Calculated properties

## rhombohedral Fe1 La2 Te1 in R-3m, in the La$_{2}$GaTe lattice
PBEsol+SOC results
magnetic moment: 0.3 μB per atom

## FeSi2 in Fm-3m, +1.5% biaxial strain in the (111) plane
MS-B86bl results
atomic volume: 13 A^3/atom
expt.: unstrained FeSi2 (P4/mmm): volume 12.88 Å³/atom (diffraction)